First-principles data

AlNb3C (space group Pm-3m) | r2SCAN (remark: without LO-TO splitting) | highest zone-center phonon frequency 668 cm-1
Al4Ta2Sc (space group I4/mmm) | SevenNet-0 (machine-learned potential) | lowest optical phonon at the zone centre (negative if imaginary) 36.23 cm⁻¹
Al2Hf3B4 (space group R32) | WC | density of states within about 0.2 eV of the Fermi level 0.134 states/eV per atom
La4Se3SCl4 (space group Pm), +2.4% biaxial strain in the (001) plane | optB88-vdW | theoretical band gap 1.5 eV
Al6TeO12 (space group R-3) | HSE06 | theoretical band gap 5.7 eV
ordered Sr0.5Ca0.5RuSi0.25Ge0.75 (space group I4mm), +2.4% biaxial strain in the (001) plane | MACE-MPA-0 (machine-learned potential) | lowest optical phonon at the zone centre (negative if imaginary) 83.63 cm⁻¹
wolframite-type WMgO4 | DD-r²SCANH | theoretical band gap 5.8 eV; vs experiment: band gap = 4.06 eV (wolframite, monoclinic)
OsYH6 (space group R-3m) | MACE-MPA-0 (machine-learned potential) (remark: doubtful: it relaxed to a cell whose proportions differ from the given one's by over 8%) | formation energy -0.2 eV/atom
NbTiHfGe (space group P4mm) | rVV10 (remark: doubtful: it includes the strain energy of another functional's geometry) | formation energy -0.3 eV/atom
ordered Sc0.75Ga0.25N (space group Pmmm), +1.6% biaxial strain in the (010) plane | r2SCAN | longest distance from Sc to its first shell of neighbours 2.282 Å | strain normal to the (010) plane -1.062 %
ordered Si0.1Ge0.9 (space group I-4m2), +1.6% uniaxial strain along [110] | r²SCAN+rVV10 | theoretical band gap 0.4 eV
WTi2C2Si (space group P3m1) | HSE06 | formation energy -0.6 eV/atom
ordered AlP0.2Sb0.8 (space group R3m), at 1.5 GPa | PET-OMAD-S+D3(BJ) (machine-learned potential) | mean lattice thermal conductivity at 300 K 17.40 W/(m K) | lattice thermal conductivity across the c axis at 300 K 19.48 W/(m K) | mean lattice thermal conductivity at 300 K with a single isotope of each element 17.61 W/(m K)
Cu2ZnSnS2TeSe (space group Cm) | LDA | theoretical band gap 0.0 eV
SnCd3S2Se2 (space group Cmmm) | PET-MAD-S 1.6 (machine-learned potential) | shear modulus (Hill average) 29.03 GPa | Young's modulus (Hill average) 75.69 GPa | Poisson's ratio (Hill average) 0.304 | longitudinal speed of sound in a polycrystal 4.068 km/s | transverse speed of sound in a polycrystal 2.160 km/s | elastic Debye temperature 254.1 K
Sn2MgS3 (space group I4/mmm) | r2SCAN | hole mass (harmonic mean over directions) 0.183 m_e